C6H3ClN2O5 (P21): theory against experiment

Volume: calculated: r2SCAN+rVV10 11.19 Å³/atom | experiment: 12.12 Å³/atom (293 K, diffraction)